formula	space group	system	experiment	method	remark	result
rhombohedral graphite (C)	R-3m	sheet, 2 layers	C (graphene, P63/mmc): work function = 4.39 eV (monolayer, threshold X-PEEM)	rev-vdW-DF2	doubtful	electron work function 4.45 eV
monoclinic Si₂GeO₆	C2, No. 5	-	-	DFT (PBE)	-	average volume per atom 13.6 Å3/atom
Hg2STe	P3m1	(11-20) surface, 8.8 Å film	-	DFT (PBE)	-	valence band maximum below the vacuum level 5.25 eV
BaCl₂	-	(110) slab, approximately 10 Å thick, with Sr on the outermost Ba sites	-	HSE06@PBE	-	CBM depth below vacuum 1.58 eV
orthorhombic Al₄PAs₃	Amm2, No. 38	neutral V(As) center (site 2 of 2), 32-site supercell	-	PBE+D3(BJ)	doubtful: the moment doesn't fit the electron count, so bands are partly filled on this k-mesh	total spin moment per cell 0.791 μ_B; maximum site-projected spin moment 0.046 μ_B
RuO2	P42/mnm	Sn substituting for Ru, 1 in 8	-	DFT (r2SCAN)	-	mean density of states in a window of roughly ±0.4 eV centred on E_F 0.573 states/eV per atom
α-cristobalite SiO₂ (001) surface	-	10.7 Å slab	SiO2 (amorphous): electron affinity = 0.9 eV (298 K)	DFT (r2SCAN)	-	CBM depth below vacuum 4.34 eV
trigonal Pt₂CuAl₆	P3̄m1, No. 164	-	-	DFT (r2SCAN)	-	mean density of states in a window of roughly ±0.4 eV centred on E_F 0.319 states/eV per atom
hcp Rh	P6₃/mmc, No. 194	-	Rh (Fm-3m): volume = 13.75 Å³/atom (diffraction)	PET-OMat-S (machine-learned potential)	-	average volume per atom 14.1 Å3/atom
trigonal Hf₄TiS₂Se₈	P3m1, No. 156	neutral V(Se) center (site 3 of 8), 45-site supercell	-	DFT (PBE)	-	mean density of states in a window of roughly ±0.4 eV centred on E_F 0.243 states/eV per atom
GaAl4As5	R3m	-	-	DFT (PBE)	-	m_h* (harmonic average over directions) 0.188 m_e; Hill-averaged shear modulus G_H 40.03 GPa; Young's modulus (Voigt–Reuss–Hill average) 99.92 GPa
orthorhombic Rh₂Sn (100) surface	Pnma, No. 62	8.3 Å slab	-	DFT (PBEsol)	-	mean density of states in a window of roughly ±0.2 eV centred on E_F 0.967 states/eV per atom
HfTiSi3Ge	Cm	neutral Ti vacancy (site 2 of 2), 24-atom cell, from the pure elements	-	PET-OMat-S (machine-learned potential)	-	E_f 2.83 eV
NbSSe	-	neutral V(Nb) center in a sheet, 36-site supercell	-	DFT (PBEsol)	doubtful	electron work function 5.80 eV
cuprostibite (Cu₂Sb)	-	Fe(Cu) center (12-fold site), 1 out of 16	-	DFT (r2SCAN)	-	mean density of states in a window of roughly ±0.4 eV centred on E_F 0.315 states/eV per atom; electron spin polarization in an energy window around E_F -13.65 %; maximum site-projected spin moment 2.483 μ_B
monoclinic Mo₄Se₅S₃	Cm, No. 8	free-standing 2D crystal, 1 ML	-	r²SCAN+D3(BJ)	-	effective mass of electrons 0.49 m_e
tetragonal Au₃CuIn₂	P4mm, No. 99	-	-	WC	doubtful: it includes the strain energy of another functional's geometry	formation energy from the elements -0.09 eV atom⁻¹
pyrite-type CdS₂ (001) surface	-	6.3 Å slab	-	DFT (PBE)	-	specific surface energy 0.22 J/m²
trigonal InGaPSb	P3m1, No. 156	-	-	DFT (PBEsol)	-	mean density of states in a window of roughly ±0.2 eV centred on E_F 0.174 states/eV per atom; mean Fermi velocity ⟨v_F⟩ 3.621 10⁵ m/s
CuPt-ordered AlGaAs₂ (112̄0) surface	R3m, No. 160	4.0 Å slab	-	HSE06@PBE	-	calculated smallest direct gap 2.556 eV
tetragonal Zn₂CdHgS₄	P4̄2m, No. 111	-	-	DFT (PBE)	-	volumetric mass density 5.138 g/cc; mean nearest-neighbour distance 2.424 Å; a 5.658 Å; unit cell dimension c 5.774 Å; mean separation ⟨d⟩ between mercury and its 4 closest neighbors 2.578 Å; mean separation ⟨d⟩ between zinc and its 4 closest neighbors 2.378 Å
Hf3P2S3	P-62m	-	-	DFT (PBE)	-	formation energy from the elements -1.14 eV atom⁻¹
rhombohedral LaAlO₃ (112̄0) surface	-	10.7 Å slab	bulk LaAlO3 (perovskite, R-3c): band gap = 5.6 eV	PBE0	-	calculated energy band gap 5.96 eV
orthorhombic GeSiO₄	Cmmm, No. 65	F(O) center (next to 2 Ge and 1 Si), 1 out of 16	-	PBE+D3	doubtful: it includes the strain energy of another functional's geometry	substitutional energy 2.00 eV